Task: estimate the r²SCAN+rVV10 result for a random alloy of Hg0.733Ti0.267Se (F-43m) (remark: The cell didn't keep the structure that is given, since its atoms moved up to 1.5 Å from their sites, so its values are those of a distorted form).
Answer: volume 27.8 Å^3/atom

Task: estimate the DFT-r2SCAN result for a random alloy of Ba0.492Sr0.508O (Fm-3m).
Answer: volume 19.2 Å^3/atom

Task: estimate the r²SCAN+U result for MoCa$_6$O$_8$ (I4/mmm).
Answer: volume 14.2 Å^3/atom

Q: What does DFT-r2SCAN give for a substitutionally disordered alloy of Sn$_{0.375}$Zr$_{0.625}$O$_2$ (Pbcn)?
A: The volume is 12.2 Å^3/atom.

Q: What does DFT-r2SCAN give for Ca$_2$SrO$_3$ (P$\bar{3}$m1)?
A: The volume is 14.9 Å^3/atom.

Task: estimate the DFT-r2SCAN result for a random solid solution of CuB0.125Ga0.875S2 (I-42d, tetragonal).
Answer: volume 18.0 Å^3/atom

Task: estimate the r²SCAN+U result for a random alloy of Co0.25Mg0.75F2 (P42/mnm).
Answer: volume 11.1 Å^3/atom

Q: What does r²SCAN+U give for a substitutionally disordered alloy of Ta$_2$V$_{0.75}$Cr$_{0.25}$O$_6$ (P4$_2$/mnm)?
A: The volume is 11.6 Å^3/atom.

Q: What does r²SCAN+rVV10 give for BaGeS$_3$ (P2$_1$/c)?
A: The volume is 26.5 Å^3/atom.

Task: estimate the r²SCAN+rVV10 result for Y$_4$As$_3$ (R$\bar{3}$m).
Answer: volume 26.5 Å^3/atom

Q: What does DFT-r2SCAN give for zircon-type gadolinium orthovanadate?
A: The volume is 13.8 Å^3/atom.
Experiment gives it a volume of 13.86 Å³/atom (293 K, diffraction).

Q: What does DFT-r2SCAN give for a substitutionally disordered alloy of In$_6$W$_{0.5}$Te$_{0.5}$O$_{12}$ (R$\bar{3}$)?
A: The volume is 12.3 Å^3/atom.

Task: estimate the r²SCAN+U result for a substitutionally disordered alloy of LaPd$_{0.5}$V$_{0.5}$O$_3$ (Pnma).
Answer: volume 13.6 Å^3/atom

Task: estimate the DFT-r2SCAN result for Al$_3$GaCu$_2$ (P$\bar{4}$m2).
Answer: volume 15.7 Å^3/atom

Q: What does DFT-r2SCAN give for Ti$_3$Se$_4$ (C2/m)?
A: The volume is 20.2 Å^3/atom.

Task: estimate the DFT-r2SCAN result for a random alloy of In0.35Sc0.65TaO4 (P2/c).
Answer: volume 11.8 Å^3/atom

Q: What does r²SCAN+rVV10 give for 2H-tungsten(IV) telluride?
A: The volume is 25.7 Å^3/atom.

Task: estimate the DFT-r2SCAN result for Chevrel-phase Mo$_6$BaS$_8$.
Answer: volume 20.1 Å^3/atom
As measured, it has a volume of 19.54 Å³/atom (177 K, diffraction).

Q: What does DFT-r2SCAN give for a substitutionally disordered alloy of SrIr$_{0.5}$Rh$_{1.5}$ (Fd$\bar{3}$m)?
A: The volume is 19.0 Å^3/atom.

Task: estimate the DFT-r2SCAN result for Ni2FePdO6 (R3).
Answer: volume 9.8 Å^3/atom

Q: What does DFT-r2SCAN give for a substitutionally disordered alloy of YGa$_{0.267}$Ge$_{0.733}$ (Cmcm)?
A: The volume is 23.0 Å^3/atom.

Q: What does DFT-r2SCAN give for tetragonal germanium monophosphide?
A: The volume is 17.9 Å^3/atom.
In experiments on GeP (C2/m), the volume is 20.75 Å³/atom (90 K, diffraction).

Task: estimate the DFT-r2SCAN result for a substitutionally disordered alloy of Cu$_2$Cd$_{0.75}$Co$_{0.25}$SnS$_4$ (I$\bar{4}$2m).
Answer: volume 20.7 Å^3/atom

Task: estimate the DFT-r2SCAN result for a substitutionally disordered alloy of Sc$_{0.5}$Ga$_{1.5}$O$_3$ (C2/m).
Answer: volume 11.1 Å^3/atom